DFT results

Within DFT (r2SCAN), IrTiHf2O8 (space group C2/m) is found to have a density of states within about 0.4 eV of the Fermi energy of 0.202 states/eV per atom, a spin polarization ratio near the Fermi energy of -71.88 % and a highest spin moment of any atom of 0.653 Bohr magnetons.
Within SCAN+rVV10, ZnCu2GeTe4 (space group Aem2) is found to have a calculated band gap of 0.00 eV.
Within DFT (LDA), CIP (space group Pmmn) is found to have a hole effective mass (harmonic mean over directions) of 1.814 m_e.
Sr3Zn2Sn2 (space group Immm) (+1.5% biaxial strain in the (001) plane) was studied in DFT (r2SCAN), where its calculated band gap equals 0.00 eV.
Within DFT (r2SCAN), δ-Ga2O3 is found to have a theoretical density of 6.219 g/cm^3, a mean nearest-neighbour distance of 1.943 angstrom, an a-axis length of 9.286 angstrom and a mean bond length between the Ga site and its 6 nearest neighbours of 2.002 angstrom. In the lab, Ga2O3 (Ia-3) shows a = 9.255 Å (film, X-ray diffraction). In the lab, Ga2O3 (α (corundum type), R-3c) shows a density of 6.4762 g/cm³ (297 K, X-ray density).
NiCs2Ge2O6 (space group C2221) was studied in PBE+U, where its highest spin moment of any atom equals 1.780 Bohr magnetons.
VB3 (space group R-3m) (-1.6% uniaxial strain along [1-100]) was studied in PET-MAD-S 1.6 (machine-learned potential), where its energy relative to the unstrained structure equals 3.224 meV per atom and its tension-positive uniaxial stress equals -8.404 GPa.
chalcopyrite AlCuTe2 (uniaxial strain ε = -0.8% along [100]) was studied in hybrid DFT (HSE06), where its unit-cell parameter c equals 12.05 angstrom, its theoretical density equals 5.204 g/cm^3, its mean nearest-neighbour distance equals 2.609 angstrom, its distance from copper to the closest atom in its first coordination shell equals 2.602 angstrom, its longest Cu–neighbour distance in the first coordination sphere equals 2.603 angstrom and its average transverse strain equals 0.350 %. Experiment gives unstrained AlCuTe2 (chalcopyrite, I-42d) a = 5.96, c = 11.77 Å (298 K) and a density of 5.47 g/cm³ (298 K).
Within r²SCAN-L, Ni2In (space group Cmcm) (-1.5% uniaxial strain along [100]) is found to have a density of states within about 0.2 eV of the Fermi energy of 0.719 states/eV per atom.
Within DFT (PBEsol), Al2Sc2YN5 (space group C2/m) (+0.5% equibiaxial strain in (001)) is found to have a mean atomic volume of 10.8 Å³ per atom.
Within WC, PdFe7 (space group I4/mmm) is found to have a density of states within about 0.2 eV of the Fermi energy of 0.654 states/eV per atom, a spin polarization ratio near the Fermi energy of -53.99 % and a highest spin moment of any atom of 2.732 Bohr magnetons.
hcp Cd (space group P63/mmc) was studied in DFT (r2SCAN) (remark: doubtful: the k-mesh, or the interpolation on it, may be too coarse), where its mean atomic volume equals 21.9 Å³ per atom. In the lab, it shows a volume of 21.59 Å³/atom (diffraction).